DFT results

Calculations on strontium pyroniobate (Cmc2₁) with r²SCAN yield a lattice constant a of 3.961 Å, a unit-cell parameter b of 26.878 Å and a c-axis lattice parameter of 5.736 Å. Experiment gives it a = 3.933, b = 26.726, c = 5.683 Å (diffraction, on the paper's own axes). Calculations on A15 V₃Sn (Pm3̄n) with revPBE yield a lattice constant a of 4.990 Å. In the lab, it shows a = 4.94 Å (cubic).